Zn2P2S6 [C2/m] was studied in r²SCAN0, where its energy of formation equals -0.59 eV per atom.
HfMo2 [Fd-3m] was studied in GGA-PBE, where its energy of formation equals -0.16 eV per atom. Measurements on it find a formation enthalpy of -19.2 kJ/mol (powder, high-temperature direct synthesis calorimetry).